Simulation summary

trigonal NbS8W2 (P-3m1)
functional: MS1
DOS within ~0.4 eV of E_F: 0.342 states/eV per atom

orthorhombic PSeSiTeY4 (Imma), C2/m order with 50% unlike pairs
functional: LDA
DOS within ~0.4 eV of E_F: 0.292 states/eV per atom

triclinic Co6Fe3Ni2Pd4 (P1)
functional: HSEsol
remark: doubtful: the cells may be in different spin or electronic states, so their differences needn't come from the stated change
DOS within ~0.4 eV of E_F: 0.315 states/eV per atom
spin polarisation of the electronic states near the Fermi level: -32.54 %

monoclinic Ba3Bi2P4 (C2/c), on the lattice of Ba3In2P4
functional: PBEsol
DOS within ~0.4 eV of E_F: 0.361 states/eV per atom

orthorhombic Hf4MgNi6Ti (Imm2), +0.5% biaxial strain in the (001) plane
functional: r2SCAN
DOS within ~0.4 eV of E_F: 0.706 states/eV per atom
E(ε) − E(0): 0.395 meV per atom
average in-plane stress (tensile positive): 0.971 GPa

tetragonal Mo3TaTi2 (I4/mmm)
functional: PBEsol
DOS within ~0.4 eV of E_F: 1.294 states/eV per atom
isotropic shear modulus μ (Hill approximation): 38.17 GPa
Hill Young's modulus E_H: 107.8 GPa
C11: 254.4 GPa
C12: 195.7 GPa
C13: 162.2 GPa

Ba3CoNb2O9 (P-3m1), +4.5% shear strain between [0001] and [11-20]
functional: GAM
DOS within ~0.4 eV of E_F: 0.229 states/eV per atom
spin polarisation of the electronic states near the Fermi level: -99.97 %
maximum site-projected spin moment: 2.620 μ_B
experimental value: unstrained Ba3CoNb2O9 (P-3m1): ordered moment = 1.02 μB (for Co, 0.244 K, neutron powder diffraction)

C14 Laves phase Co2Ta, +1.2% biaxial strain in the (10-10) plane
functional: MS-PBEl
DOS within ~0.4 eV of E_F: 1.318 states/eV per atom

orthorhombic Au6Bi3SbSn2 (Amm2), +1.6% uniaxial strain along [001]
functional: MVS
DOS within ~0.4 eV of E_F: 0.406 states/eV per atom

monoclinic ordered Ta0.8Nb0.2Se2 (Cm)
functional: vdW-DF-cx
DOS within ~0.4 eV of E_F: 0.634 states/eV per atom

orthorhombic NbPdSi (Pnma), +2.4% biaxial strain in the (010) plane
functional: MS-B86bl
DOS within ~0.4 eV of E_F: 0.536 states/eV per atom

Ni3C (Pnma)
functional: OFR2
DOS within ~0.4 eV of E_F: 0.688 states/eV per atom

monoclinic Al4C4FeMnMo6 (Cm)
functional: PBEsol
DOS within ~0.4 eV of E_F: 0.547 states/eV per atom
spin polarisation of the electronic states near the Fermi level: -18.64 %
maximum site-projected spin moment: 1.549 μ_B

monoclinic S2SeSnTaTe (Cm)
functional: r²SCAN+rVV10
DOS within ~0.4 eV of E_F: 0.316 states/eV per atom

cubic SnTe2 (Pa-3), started as Pbca
functional: TPSS
remark: doubtful
DOS within ~0.4 eV of E_F: 0.542 states/eV per atom

trigonal ordered Ta0.5Nb0.5N (P-3m1)
functional: LDA
DOS within ~0.4 eV of E_F: 0.279 states/eV per atom